Mn2PdIn (F-43m): theory against experiment

### Lattice constant a
| source | value | notes |
|---|---|---|
| measured | 6.399 Å | polycrystal, 295 K, X-ray diffraction |
| PBEsol | 6.247 Å | calculated |

### Net moment
| source | value | notes |
|---|---|---|
| measured | 0.115 μB | saturation moment per atom, polycrystal, 2 K, SQUID magnetometry |
| MS-PBEl | 0.073 μB/atom | calculated |
| PBEsol | 0.115 μB/atom | calculated |
| LDA (VWN) | 0.137 μB/atom | calculated |